First-principles data

## Ga₄AlN₅ in Imm2
GGA-PBEsol results
computed Eg: 2.1 eV
measured: Al0.2Ga0.8N (alloy, P63mc): band gap 3.81 eV (film, photoluminescence peak)